Calculated properties

Mg4GeTe3S2 (Cm)
functional: MACE-MPA-0 (machine-learned potential)
frequency of the lowest Γ-point optical mode (negative values denote imaginary frequencies): -104.7 cm^-1

vanadium monophosphide (#187)
functional: DFT (PBEsol)
cell volume per atom: 13 Å³/atom
expt.: VP (P63/mmc): volume = 13.62 Å³/atom (diffraction)

K<sub>2</sub>Ba<sub>2</sub>BiSb (#115), -0.75% biaxial strain in the (100) plane
functional: DFT (PBEsol)
remark: doubtful
average ε<sub>∞</sub>: 6.550
isotropically averaged refractive index n(λ → ∞): 2.559

Ba<sub>3</sub>Ga<sub>4</sub>O<sub>9</sub> (#166)
functional: DFT (PBEsol)
electron effective mass: 0.23 m₀

trilithium antimonide (#225), +1% biaxial strain in the (001) plane
functional: evGW0@PBEsol
calculated bandgap: 1.3 eV
expt.: unstrained Li3Sb (β, Fm-3m): band gap = 1.25 eV

Li3TaSe4 (P-43m)
functional: PET-OMat-S (machine-learned potential)
frequency of the lowest Γ-point optical mode (negative values denote imaginary frequencies): 53.57 cm^-1

Fe<sub>3</sub>InSn<sub>2</sub> (#191)
functional: HSE06 hybrid DFT
remark: not the ground state; doubtful; without LO-TO splitting
top zone-centre optical mode: 263 cm^-1

CsPdO6Br (P312), on the lattice of CsPdO6I
functional: HSE06 hybrid DFT
frequency of the lowest Γ-point optical mode (negative values denote imaginary frequencies): 44.70 cm^-1

Rb2Au2HfS4 (C222), on the lattice of Rb2Ag2HfS4
functional: r2SCAN meta-GGA
remark: without LO-TO splitting
top zone-centre optical mode: 357 cm^-1

ordered ZnSn<sub>0.5</sub>Si<sub>0.5</sub>N<sub>2</sub> (#82), -1% biaxial strain in the (001) plane
functional: MACE-MPA-0 (machine-learned potential)
strain energy E<sub>s</sub>: 1.439 meV atom⁻¹
average in-plane stress (tensile positive): -1.891 GPa

KTaAs<sub>2</sub> (#122)
functional: r2SCAN meta-GGA
frequency of the lowest Γ-point optical mode (negative values denote imaginary frequencies): 23.98 cm^-1

BaIr<sub>2</sub>Cu (#160)
functional: HISS
calculated bandgap: 0.0 eV

CsSiS<sub>3</sub> (#2), +1.5% uniaxial strain along [100]
functional: r²SCAN0
calculated minimum direct band gap: 4.459 eV

NbCo<sub>2</sub>Ti (#225)
functional: optB88-vdW
density of states N(E) averaged over approximately E<sub>F</sub> ± 0.2 eV: 1.185 states/eV per atom
mean carrier speed at the Fermi energy: 2.430 10⁵ m/s
spin polarisation in the vicinity of the Fermi level: 29.63 %
largest atomic spin magnetic moment: 1.098 μ_B

RbNaS (#129), +1% uniaxial strain along [001]
functional: r2SCAN meta-GGA
strain energy E<sub>s</sub>: 0.178 meV atom⁻¹
applied uniaxial stress (σ > 0 for tension): 0.251 GPa

Al3CoNi2 (P4/mmm)
functional: DFT (PBEsol)
remark: without LO-TO splitting
top zone-centre optical mode: 374 cm^-1

Mg<sub>2</sub>AgAlSe<sub>4</sub> (#121), +0.8% biaxial strain in the (001) plane
functional: r2SCAN meta-GGA
a-axis lattice constant: 6.044 Å
c lattice constant: 11.20 Å
ρ: 4.054 g cm⁻³
⟨d<sub>NN</sub>⟩: 2.477 Å
distance from aluminum to the closest atom in its first coordination shell: 2.395 Å
distance from aluminum to the furthest atom in its first coordination sphere: 2.395 Å

Mg4Mn4Si3Ge (I4mm), +1.5% uniaxial strain along [110], other dimensions held
functional: r2SCAN meta-GGA
remark: not the ground state; doubtful: the cells may be in different spin or electronic states, so their differences needn't come from the stated change
density of states N(E) averaged over approximately E<sub>F</sub> ± 0.4 eV: 0.541 states/eV per atom
spin polarisation in the vicinity of the Fermi level: -4.59 %
largest atomic spin magnetic moment: 2.964 μ_B
strain energy E<sub>s</sub>: 0.018 meV atom⁻¹
applied uniaxial stress (σ > 0 for tension): 0.234 GPa

ordered Sc<sub>0.25</sub>Ga<sub>0.25</sub>Al<sub>0.5</sub>N (#65)
functional: rSCAN
calculated minimum direct band gap: 2.721 eV

TiNH (#216), +3% shear strain between [001] and [110]
functional: DFT (PBEsol)
remark: without LO-TO splitting
top zone-centre optical mode: 1210 cm^-1

LiIrS<sub>2</sub> (#164)
functional: DFT (PBEsol)
remark: without LO-TO splitting
top zone-centre optical mode: 347 cm^-1

CrNb2CN2 (Immm)
functional: r2SCAN meta-GGA
total magnetic moment per atom: 0.0 Bohr magnetons per atom

BaLaAu<sub>4</sub> (#65)
functional: vdW-DF3-opt2
density of states N(E) averaged over approximately E<sub>F</sub> ± 0.4 eV: 0.578 states/eV per atom

MgWRh2 (P4/mmm)
functional: WC
heat of formation: -0.3 eV atom⁻¹

BaCu<sub>2</sub>O<sub>2</sub> (#141), +2.25% shear strain between [001] and [100]
functional: r2SCAN meta-GGA
remark: without LO-TO splitting
top zone-centre optical mode: 613 cm^-1

Sc<sub>3</sub>Zn (#139)
functional: HSE06 hybrid DFT
remark: doubtful: it relaxed to a cell whose proportions differ from the given one's by over 8%
calculated bandgap: 0.0 eV

VAu<sub>5</sub> (#123)
functional: r2SCAN meta-GGA
remark: not the ground state; doubtful
density of states N(E) averaged over approximately E<sub>F</sub> ± 0.2 eV: 0.617 states/eV per atom

ordered Mg<sub>0.5</sub>Zn<sub>0.5</sub>Y (#225)
functional: DFT (PBEsol)
bulk elastic modulus: 52 GPa

zinc metasilicate (#155)
functional: r2SCAN meta-GGA
remark: doubtful
directionally averaged hole effective mass (harmonic mean): 1.296 m₀

HfNb<sub>2</sub>CN<sub>2</sub> (#107)
functional: optPBE-vdW
density of states N(E) averaged over approximately E<sub>F</sub> ± 0.2 eV: 0.313 states/eV per atom

La<sub>3</sub>LuO<sub>6</sub> (#156), +3.6% uniaxial strain along [0001]
functional: HSE06+BSE
remark: doubtful
binding energy of the lowest zero-momentum exciton: 0.569 eV
RI at 589 nm (incl. excitons): 2.161

half-Heusler titanium cobalt antimonide, +0.8% biaxial strain in the (001) plane
functional: PBE0
calculated minimum direct band gap: 3.232 eV